DFT results

| compound | space group | system | method | remark | result | measured |
|---|---|---|---|---|---|---|
| orthorhombic HfTa2NbC4 | Pmm2, orthorhombic | - | r2SCAN-L | - | volume per atom 11.5 Å3/atom | - |
| hexagonal Ti6HfAl | P-6m2, hexagonal | +1% biaxial strain in (0001), no Poisson relaxation | r2SCAN | - | minimum optical phonon frequency ω_min at the Γ point (imaginary modes negative) 86.36 1/cm | - |
| trigonal K6O2Te | P-31m, trigonal | - | SevenNet-l3i5 (machine-learned potential) | - | Voigt–Reuss–Hill shear modulus 9.37 GPa; VRH Young's modulus 24.87 GPa; elastic constant C11 40.06 GPa; elastic constant C12 20.41 GPa; elastic constant C13 16.40 GPa; elastic constant C33 31.64 GPa | - |
| tetragonal Ra2AuInO4 | P4/mmm, tetragonal | -0.75% biaxial strain parallel to (110) | PBEsol | - | volume per atom 18.5 Å3/atom | - |
| HgZn4TeS4 | P1 | - | r2SCAN | - | conduction-band effective mass 0.15 mₑ | - |
| monoclinic In2S3 | C2/c, monoclinic | - | r2SCAN | without LO-TO splitting | highest-frequency Γ mode without LO–TO splitting 318 1/cm | In2S3 (tetragonal defect spinel, I41/amd): highest zone-centre phonon = 367 cm⁻¹ (Raman scattering) |
| Ca2MgAl2Se6 | P1 | - | PET-OMat-S (machine-learned potential) | - | θD from elastic constants 197.8 K | - |
| InGa4AsBi4 | R3m | - | PET-OMat-S (machine-learned potential) | - | minimum optical phonon frequency ω_min at the Γ point (imaginary modes negative) 16.09 1/cm | - |
| monoclinic Nb4Cu | C2/m, monoclinic | - | r2SCAN | - | minimum optical phonon frequency ω_min at the Γ point (imaginary modes negative) 84.52 1/cm | - |
| triclinic Ag2AlBTeSe3 | P1, triclinic | - | r2SCAN | - | conduction-band effective mass 0.17 mₑ | - |
| orthorhombic CeCoSi3 | Fmm2, orthorhombic | - | SOGGA11 | - | volume per atom 16.5 Å3/atom | - |
| NiAs-type AlAs | - | - | WC | - | calculated electronic band gap 0.00 eV | AlAs (F-43m): band gap = 2.16 eV (approximate) |
| A15 Mo3Al | Pm-3n | - | PBEsol | - | ΔEf -0.24 eV per atom | - |
| triclinic AsF4 | P1, triclinic | under an applied pressure of 1.5 GPa | evGW0@r2SCAN | - | calculated electronic band gap 8.78 eV | - |
| orthorhombic ZrTi2Pd3Zn6 | Imm2, orthorhombic | - | r2SCAN+rVV10 | - | ΔEf -0.45 eV per atom | - |
| tetragonal HfTiSi | I4/mmm, tetragonal | - | HSE03 | - | volume per atom 17.1 Å3/atom | - |